Calculated properties

crystal & symmetry & system & method & remark & formation energy [eV/atom] & measured \\
\hline
trigonal Li$_{2}$NbF$_{6}$ & P$\bar{3}$1m & - & SevenNet-0 (machine-learned potential) & - & -2.92 & - \\
C40 VSi$_{2}$ & P6$_{2}$22 & - & HSE06 & doubtful: it includes the strain energy of another functional's geometry & -0.54 & formation enthalpy -112.4 kJ/mol (powder, high-temperature calorimetry) \\
MgAuAg3 & Cmcm & - & HSE06 & doubtful: it includes the strain energy of another functional's geometry & -0.22 & - \\
rhombohedral Ti$_{2}$PdCu$_{2}$Zn$_{2}$ & R$\bar{3}$m & - & r²SCAN & - & -0.25 & - \\
Ni6Au2Sn4BiSb & P1 & - & HSE06 & - & -0.16 & - \\
monoclinic ordered Sr$_{2}$PCl$_{0.5}$Br$_{0.5}$ & P2/m & - & PBEsol & - & -1.67 & - \\
tetragonal ordered PtCoSi$_{0.5}$Ge$_{0.5}$ & P4mm & - & PBEsol & - & -0.44 & - \\
Li2ScSbS4 & P2/m & - & MACE-MPA-0+D3(BJ) (machine-learned potential) & - & -1.35 & - \\
trigonal AgAuPdSn & P3m1 & - & SevenNet-0 (machine-learned potential) & - & -0.08 & - \\
tetragonal Ca$_{2}$Pd$_{3}$Al$_{4}$Ge & P$\bar{4}$m2 & - & r²SCAN & - & -0.70 & - \\
C54 TiSi$_{2}$ & Fddd & - & optB88-vdW & doubtful: it includes the strain energy of another functional's geometry & -0.41 & formation enthalpy -171 kJ/mol (solute-solvent drop calorimetry) \\
tetragonal Ti$_{2}$Co$_{5}$Cu & I4/mmm & - & r²SCAN & doubtful & -0.16 & - \\
CaPdP & Pmc21 & - & WC & doubtful: it includes the strain energy of another functional's geometry & -1.08 & - \\
Pd2Au8Al & C2/m & - & HSE06 & doubtful: it includes the strain energy of another functional's geometry & -0.17 & - \\
Pb4Sn4S2Te5Se & P2/m & - & PET-MAD-S 1.6 (machine-learned potential) & - & -0.45 & - \\
TiTa2NiAl8 & Fmmm & - & SOGGA & doubtful: it includes the strain energy of another functional's geometry & -0.24 & - \\
orthorhombic IrRhSn & Pnma & - & vdW-DF3-opt2 & doubtful: it includes the strain energy of another functional's geometry & -0.15 & - \\
tetragonal Lu$_{2}$Au$_{2}$Sn & P4$_{2}$/mnm & - & HSE06 & doubtful: it includes the strain energy of another functional's geometry & -0.86 & - \\
cubic GdPd$_{4}$In & F$\bar{4}$3m & - & r²SCAN & - & -0.68 & - \\
tetragonal ordered Mg$_{0.5}$Cd$_{0.25}$Zn$_{0.25}$Se & I$\bar{4}$2m & - & HSE06 & - & -1.11 & - \\
hexagonal YCuSi & P6$_{3}$/mmc & - & LDA & doubtful: it includes the strain energy of another functional's geometry & -0.71 & - \\
Zr2NiSi2 & C2/m & - & PET-OMat-S (machine-learned potential) & - & -0.93 & - \\
monoclinic Ag$_{3}$Zn$_{3}$Ga$_{2}$ & C2/m & - & HSE06 & doubtful: it includes the strain energy of another functional's geometry & -0.01 & - \\
ordered In$_{0.5}$Al$_{0.125}$Ga$_{0.375}$S$_{0.75}$Se$_{0.25}$ & - & two-dimensional (2D) nanosheet & PBEsol & - & -0.58 & - \\
La3InSn3 & C2/m & - & PET-OMat-S (machine-learned potential) & - & -0.72 & - \\
monoclinic HfZr$_{2}$Se$_{2}$Te$_{4}$ & Cm & - & HSE06+D3(BJ) & doubtful: it includes the strain energy of another functional's geometry & -1.17 & - \\
monoclinic K$_{2}$RuBr$_{6}$ & C2/m & - & PBEsol & - & -1.09 & - \\
Mg2RuGa & P63/mmc & - & PET-OMAD-S (machine-learned potential) & - & -0.19 & - \\
orthorhombic Ta$_{2}$Au & Fmmm & - & r2SCAN+D3(BJ)-ATM+SOC & - & -0.13 & - \\
tetragonal ordered BeSn$_{0.5}$Si$_{0.5}$P$_{2}$ & I$\bar{4}$ & - & r²SCAN & - & -0.36 & - \\
BeAg2SiSe4 & I-4 & - & WC & doubtful: it includes the strain energy of another functional's geometry & -0.37 & - \\
orthorhombic Au$_{3}$Sn$_{2}$ & Fdd2 & - & TM & doubtful: it includes the strain energy of another functional's geometry & -0.11 & - \\